HSE06 hybrid DFT predicts that PON [Cc] has a calculated band-gap energy of 6.73 eV.

HSE06 hybrid DFT gives Ag2BeCl4 [I-42m] a calculated band-gap energy of 4.26 eV.

HSE06 hybrid DFT gives KMgAs [P4/nmm] a calculated band-gap energy of 1.95 eV.

DD-RSH-CAM with spin-orbit coupling predicts that LiSrN [P42/mmc] has a calculated band-gap energy of 1.59 eV.

HSE06 hybrid DFT predicts that Cu2GeSe3 [Cc] has a calculated band-gap energy of 0.46 eV. Experimentally, Cu2GeSe3 (Cc) has a band gap of 0.81 eV (300 K, optical absorption edge).

r2SCAN meta-GGA predicts that vacancy-ordered double perovskite Rb2PdBr6 [Fm-3m] has a calculated band-gap energy of 0.71 eV.

HSE06 hybrid DFT gives CsK2LaCl6 [Fm-3m] a calculated band-gap energy of 5.51 eV.

HSE06 hybrid DFT gives LuBiF6 [P312] a calculated band-gap energy of 6.69 eV.

HSE06 hybrid DFT predicts that β-GaO(OH) [Pmn21] has a calculated band-gap energy of 5.21 eV. Measurements on GaO(OH) (Pnma) find a band gap of 5.27 eV (film).

an optimally tuned hybrid with spin-orbit coupling predicts that LiBaF3 [Pm-3m] has a calculated band-gap energy of 11.33 eV. When it is measured, the band gap is 9.8 eV.

HSE06 hybrid DFT gives tetragonal LaOF [P4/nmm] a calculated band-gap energy of 6.08 eV.

DD-r2SCANH with spin-orbit coupling predicts that PdCl3 [C2/c] has a calculated band-gap energy of 1.04 eV.

r2SCAN meta-GGA gives Li2Mg3SnTe2 [R-3m] a calculated band-gap energy of 0.59 eV.

DFT (PBE) gives Ba2Ge [P42/mnm] a calculated band-gap energy of 0.00 eV.

r2SCAN meta-GGA predicts that CsCuZnSe2 [I4/m] has a calculated band-gap energy of 0.38 eV.

r2SCAN meta-GGA predicts that K3NpF8 [I4/mmm] has a calculated band-gap energy of 0.89 eV.

DFT (PBE) gives Ga2Se5 [I4/m] a calculated band-gap energy of 1.57 eV.

r2SCAN+U+rVV10 predicts that KMnWBr6 [P2221] has a calculated band-gap energy of 2.74 eV.

HSE06 hybrid DFT gives KLa5Bi4Te2 [P-3m1] a calculated band-gap energy of 0.00 eV.

HSE06 hybrid DFT gives Ca3La2N3 [I4/mmm] a calculated band-gap energy of 0.00 eV.

r2SCAN+rVV10 gives CsSi2O3N [I212121] a calculated band-gap energy of 4.43 eV.

DD-r2SCANH with spin-orbit coupling gives Sr2As2O2Se3 [C2] a calculated band-gap energy of 2.28 eV.

HSE06 hybrid DFT predicts that RbTa(PO4)2 [R-3] has a calculated band-gap energy of 5.43 eV.

r2SCAN+D3 predicts that Ta3SeI7 [P3m1] has a calculated band-gap energy of 0.70 eV.

HSE06 hybrid DFT predicts that 3R-WSe2 [R3m] has a calculated band-gap energy of 1.54 eV. Measurements on WSe2 (2H) find a band gap of 1.2 eV (indirect, bulk).

r2SCAN+rVV10 predicts that Ca2OsC [Immm] has a calculated band-gap energy of 0.00 eV.

r2SCAN0 gives RaF2 [P4/nmm] a calculated band-gap energy of 9.14 eV.

HSE06 hybrid DFT predicts that NaLu2HF6 [P3] has a calculated band-gap energy of 6.06 eV.

HSE06 hybrid DFT gives B1 LaP a calculated band-gap energy of 0.12 eV.

DFT (PBE) predicts that KPtTe2 [C2/m] has a calculated band-gap energy of 0.66 eV.

HSE06 hybrid DFT gives Rb2PbSnO3 [R3m] a calculated band-gap energy of 1.89 eV.

rev-vdW-DF2 gives CuSn2P2 [R-3m] a calculated band-gap energy of 0.00 eV.